Ti3ReSe8 in P-3m1, no. 164; r2SCAN+rVV10; magnetic moment: 0.07 μB per atom
UPt in Cmcm, +3.6% biaxial strain in the (001) plane, other dimensions held; WC (remark: doubtful: a label or description may not fit the structure that was computed); magnetic moment: 0.63 μB per atom; vs experiment: unstrained UPt (CrB type, Cmcm): saturation moment per atom 0.113 μB
RhCoRu2Ni2 in Cm; DFT-PBEsol; magnetic moment: 0.33 μB per atom
double perovskite Ba2NiMoO6; DFT (r2SCAN); magnetic moment: 0.20 μB per atom
L10 NiFe in P4/mmm, no. 123; DFT (LDA); magnetic moment: 1.53 μB per atom; vs experiment: Fe0.5Ni0.5 (alloy, Fm-3m): saturation moment per atom 1.65 μB (magnetisation)
K4IrS4 in C2/m, no. 12; optB88-vdW (remark: not the ground state); magnetic moment: 0.33 μB per atom
Pd3Co7 in C2/m, no. 12; hybrid DFT (HSE06); magnetic moment: 1.51 μB per atom
CoZn in P4/mmm, no. 123; vdW-DF-cx+SOC (remark: doubtful); magnetic moment: 0.54 μB per atom
CrBr2 in Cmc21; DFT (LDA) (remark: not the ground state); magnetic moment: 1.33 μB per atom
LiCrO2 in C2/m; DFT-PBEsol; magnetic moment: 0.00 μB per atom
NpP in P-6m2, no. 187; PBEsol+SOC; magnetic moment: 1.75 μB per atom
WMn2In in P4/mmm, no. 123; rMS-RPBEl; magnetic moment: 1.30 μB per atom
Nb2MnSe4 in C2/m, spins alternating (110) planes; DFT-PBEsol; magnetic moment: 0.00 μB per atom
Ti2NbCrC3 in Cm, no. 8, on the lattice of Ti2TaNbC3; DFT-PBEsol; magnetic moment: 0.13 μB per atom
Zn3CuO4 in P-43m, no. 215; PBEsol+SOC; magnetic moment: 0.12 μB per atom
TaFePt2 in I4/mmm, spins up-up-down; TM; magnetic moment: 0.19 μB per atom